{"compound": "BaNi2P2", "space_group": "I4/mmm", "method": "GGA-PBEsol", "mean density of states in a window of roughly ±0.2 eV centred on E_F [states/eV per atom]": 0.715}
{"compound": "TaNb2N3", "space_group": "Immm", "method": "GGA-PBEsol", "mean density of states in a window of roughly ±0.2 eV centred on E_F [states/eV per atom]": 0.441}
{"compound": "TiCrB3", "space_group": "Cmcm", "method": "WC", "mean density of states in a window of roughly ±0.2 eV centred on E_F [states/eV per atom]": 0.479, "spin polarization near E_F [%]": 40.30, "highest spin magnetic moment among all atomic sites [μ_B]": 1.026}
{"compound": "A15 V3Sb", "space_group": "Pm-3n", "method": "GGA-PBEsol", "remark": "doubtful", "mean density of states in a window of roughly ±0.2 eV centred on E_F [states/eV per atom]": 0.609}
{"compound": "corundum-type Ti2O3", "space_group": "R-3c", "system": "+1% uniaxial strain along [11-20]", "method": "GGA-PBE", "remark": "doubtful", "mean density of states in a window of roughly ±0.2 eV centred on E_F [states/eV per atom]": 0.407}
{"compound": "CrTiN2", "space_group": "P4/mmm", "system": "[001] axis strained uniaxially by +2.4%", "method": "r²SCAN", "mean density of states in a window of roughly ±0.2 eV centred on E_F [states/eV per atom]": 0.319, "average Fermi velocity [10⁵ m/s]": 5.848, "spin polarization near E_F [%]": -15.09, "highest spin magnetic moment among all atomic sites [μ_B]": 2.730, "strain energy per atom [meV/atom]": 8.565, "uniaxial stress (tension positive) [GPa]": 11.74}
{"compound": "Ir2Cu", "space_group": "I4/mcm", "system": "biaxial ε_∥ = -2%, (001) plane", "method": "GGA-PBE", "mean density of states in a window of roughly ±0.2 eV centred on E_F [states/eV per atom]": 1.533}
{"compound": "SiTa", "space_group": "I-4m2", "method": "GGA-PBE", "mean density of states in a window of roughly ±0.2 eV centred on E_F [states/eV per atom]": 0.501, "average Fermi velocity [10⁵ m/s]": 6.443}
{"compound": "HfMoN2", "space_group": "P-6m2", "method": "GGA-PBEsol", "mean density of states in a window of roughly ±0.2 eV centred on E_F [states/eV per atom]": 0.279, "average Fermi velocity [10⁵ m/s]": 2.380}
{"compound": "NiFe", "space_group": "C2/m", "method": "DFT-LDA", "mean density of states in a window of roughly ±0.2 eV centred on E_F [states/eV per atom]": 1.036, "average Fermi velocity [10⁵ m/s]": 2.468, "spin polarization near E_F [%]": -53.27, "highest spin magnetic moment among all atomic sites [μ_B]": 2.492, "experiment": "NiFe (alloy, Fm-3m): ordered moment 2.6 μB (for Fe, neutron diffuse scattering)"}
{"compound": "WSSe", "space_group": "P2/m", "method": "vdW-DF-C09", "mean density of states in a window of roughly ±0.2 eV centred on E_F [states/eV per atom]": 0.391}
{"compound": "rock-salt TiN", "space_group": "Fm-3m", "method": "GGA-PBEsol", "mean density of states in a window of roughly ±0.2 eV centred on E_F [states/eV per atom]": 0.401, "average Fermi velocity [10⁵ m/s]": 7.355}